Within LDA (VWN), ZnPbS$_2$ (P4mm, no. 99) (external pressure of 4 GPa) is found to have a mean Fermi velocity of 4.992 10⁵ m/s.
Within PET-MAD-S 1.6 (machine-learned potential), Nb$_2$Mo$_2$GeSi$_7$ (P4mm, no. 99) is found to have a volume of 14.1 Å³/atom.
Within r2SCAN, InNaO (P4/mmm, no. 123) is found to have a density of states within about 0.2 eV of the Fermi level of 0.194 states/eV per atom.
InMnO3 (Pnma) was studied in r2SCAN, where its density of states within about 0.4 eV of the Fermi level equals 0.146 states/eV per atom, its spin polarisation near the Fermi level equals 99.05 % and its largest spin moment on one atom equals 3.387 μB. In the lab, InMnO3 (P63cm) shows an ordered moment of 3.25 μB (for Mn, at 1.5 K, by neutron diffraction, on a powder).